First-principles data

PtNbSe2Te2 (P2/m, No. 10), fixed VPtSe2Te2 cell; r2SCAN+rVV10; N(E) within ~0.2 eV of E_F: 0.573 states/eV per atom
GaCo2Mn (Fm-3m, No. 225), fixed MnCo2Sb cell; PET-OMat-S (machine-learned potential); bulk modulus K: 72 GPa
MnCuCoNi5 (Pmmm); PBEsol; mean atomic volume: 11 Å3/atom
ZnCdSeTe (P3m1, No. 156), -4.5% strain along [1-100], no Poisson relaxation; PET-MAD-S 1.6 (machine-learned potential); ΔE vs. the undeformed cell: 14.08 meV per atom; uniaxial stress (tension positive): -3.532 GPa
rutile hafnia; PBE0; calculated lowest direct band-gap energy E_dir: 6.335 eV [experiment: HfO2 (monoclinic, P21/c): smallest direct gap = 5.61 eV (powder, 300 K, diffuse reflectance)]
AlW2N3 (P3m1, No. 156); PET-OMAD-S (machine-learned potential); formation energy: -0.6 eV atom⁻¹
InGa2AsSb2 (P3m1, No. 156); AM05; calculated electronic band gap: 0.0 eV
SnSi9 (R3m, No. 160); MACE-MPA-0 (machine-learned potential); lowest zone-center optical phonon frequency (negative if imaginary): 55.46 1/cm
Ti3HfO8 (Immm, No. 71), uniaxially strained by +0.75% along [010]; GFN1-xTB (tight binding); mean atomic volume: 10 Å3/atom
MoWS2Se2 (P3m1, No. 156), +1.5% isotropic strain within the (0001) plane; PBE0 (remark: doubtful: it includes the strain energy of another functional's geometry); ΔE vs. the undeformed cell: 7.204 meV per atom
MoHfO5 (C2/m, No. 12), uniaxially strained by -2.4% along [100]; PBEsol; lowest zone-center optical phonon frequency (negative if imaginary): 35.21 1/cm
InY2N3 (C2/m, No. 12); LDA (remark: doubtful); m_e*: 0.39 m0